Crystal, Symmetry, Theory, Average volume per atom [A^3/atom], expt.
Ta2Zr3O11, "C2, no. 5", r2SCAN, 14.2, -
Ti4MgN5, "I4/m, no. 87", PBEsol, 9.3, -
Sc2Te3, C2/m, optB86b-vdW, 29.3, "Sc2Te3 (Fddd): volume = 29.41 Å³/atom (298 K, diffraction)"
MoTi4N3, "Cmcm, no. 63", r2SCAN, 11.2, -
VNa5S4, "Pbca, no. 61", HSE06, 24.5, -
Al2O3, Pbcn, r2SCAN, 8.3, Al2O3 (R-3c): volume = 8.53 Å³/atom (diffraction)
Ca3Hf5N8, R-3m, r2SCAN, 12.5, -
BaNd2MnO5, I4/mcm, r²SCAN+U, 15.1, -
IrFe3LaSb12, "R-3, no. 148", r2SCAN, 22.8, -
Sc2PtB3C3Bi, "R3, no. 146", r2SCAN, 14.2, -
AlTcGe, "P4/mmm, no. 123", r2SCAN, 14.2, -
InPd, "P63/mmc, no. 194", r²SCAN+rVV10, 19.9, -